DFT results

| Crystal | Space group | System | Theory | Remark | Result | experimental value |
|---|---|---|---|---|---|---|
| B11 CuTi | - | (100) slab, 6.2 Å slab | WC | - | electronic density of states at the Fermi level N(EF) 1.010 states/eV per atom | - |
| MnCo2 | P-3m1 | (0001) surface, 6.0 Å film | PBEsol | doubtful | electronic density of states at the Fermi level N(EF) 1.513 states/eV per atom | - |
| rhombohedral PbSi₉ | R3m | (11-20) slab, 4.0 Å slab | LDA | - | electronic density of states at the Fermi level N(EF) 0.228 states/eV per atom | - |
| Co | Fm-3m | - | PBE | - | electronic density of states at the Fermi level N(EF) 1.163 states/eV per atom; average electron speed at the Fermi level 3.809 10⁵ m/s; spin polarization around the Fermi energy -74.72 %; maximum atom-resolved spin moment 1.674 μ_B | Co (cubic close-packed (fcc), nanocrystalline, Fm-3m): ordered moment 1.8 μB (film, 21.6 nm, for Co, 300 K, SQUID magnetometry) |
| PdAg2 | Immm | (001) surface, 4.3 Å film | PBEsol | - | electronic density of states at the Fermi level N(EF) 0.374 states/eV per atom | - |
| rhombohedral ordered Ga₀.₁₂₅Al₀.₈₇₅ | R-3m | (11-20) slab, 6.9 Å slab | r2SCAN+D3(BJ)-ATM | doubtful | electronic density of states at the Fermi level N(EF) 0.273 states/eV per atom | - |
| TiPS3 | R-3 | - | PBE+D3(BJ) | - | electronic density of states at the Fermi level N(EF) 0.574 states/eV per atom | - |
| orthorhombic Al₂GaRu₂Pt | Cmmm | (100) slab, 6.4 Å slab | LDA | - | electronic density of states at the Fermi level N(EF) 0.681 states/eV per atom | - |
| orthorhombic TaZr | Cmmm | (010) slab, 9.5 Å slab | PBE | doubtful | electronic density of states at the Fermi level N(EF) 1.502 states/eV per atom | - |
| rhombohedral Si₂CGe | R3m | (11-20) slab, 10.1 Å slab | RPBE | doubtful: the cells may differ in a second way, such as a distortion that only some of them made, so their differences needn't come from the stated change | electronic density of states at the Fermi level N(EF) 0.284 states/eV per atom | - |
| orthorhombic CoRh | Amm2 | - | PBE | - | electronic density of states at the Fermi level N(EF) 1.375 states/eV per atom; spin polarization around the Fermi energy -14.43 %; maximum atom-resolved spin moment 1.835 μ_B | - |
| HfC | - | slab cut parallel to the (110) plane, roughly 10 angstroms thick | RPBE | - | electronic density of states at the Fermi level N(EF) 0.320 states/eV per atom | - |
| tetragonal Al₂Ti | I4₁/amd | (001) slab, 18.1 Å slab | SCAN | - | electronic density of states at the Fermi level N(EF) 0.357 states/eV per atom | - |
| PtNiSi2 | Pmn21 | (010) surface, 10.8 Å film | PBEsol | - | electronic density of states at the Fermi level N(EF) 0.290 states/eV per atom | - |
| monoclinic PdCoSi₂ | P2₁ | (001) slab, 13.8 Å slab | LDA | - | electronic density of states at the Fermi level N(EF) 0.390 states/eV per atom | - |
| NbSiC₂ | - | slab cut parallel to the (11-20) plane, thickness of about 8 Å, with substitution of the outermost Nb by W | PBEsol | - | electronic density of states at the Fermi level N(EF) 0.365 states/eV per atom | - |
| monoclinic NbTa₅ | P2/m | - | PBEsol | - | electronic density of states at the Fermi level N(EF) 1.262 states/eV per atom | - |
| NiCr2Te4 | C2/m | (001) surface, 17.9 Å film | r2SCAN | - | electronic density of states at the Fermi level N(EF) 0.507 states/eV per atom; spin polarization around the Fermi energy -2.28 %; maximum atom-resolved spin moment 3.388 μ_B | - |
| 1T-TiSSe | - | two-dimensional (2D) nanosheet, 3-layer-thick film | LDA | - | electronic density of states at the Fermi level N(EF) 0.261 states/eV per atom | - |
| tetragonal TaSi₂ | I4/mmm | - | PBEsol | - | electronic density of states at the Fermi level N(EF) 0.281 states/eV per atom; average electron speed at the Fermi level 7.701 10⁵ m/s | - |
| tetragonal Zr₂CN | P4/mmm | - | PBE | - | electronic density of states at the Fermi level N(EF) 0.244 states/eV per atom; average electron speed at the Fermi level 8.125 10⁵ m/s | - |
| ZrCaSi₂ | - | slab cut parallel to the (010) plane, ~8 Å thick, indexed on the ordered crystal's axes | PBE | - | electronic density of states at the Fermi level N(EF) 0.841 states/eV per atom | - |
| Nb2W3S5Se5 | Cm | sheet, 2 layers | optB88-vdW | doubtful | electronic density of states at the Fermi level N(EF) 0.314 states/eV per atom | - |
| rhombohedral SbGaSe₂Te | R3m | two-dimensional (2D) nanosheet, 3-layer-thick film | PBE+D3(BJ) | - | electronic density of states at the Fermi level N(EF) 0.134 states/eV per atom | - |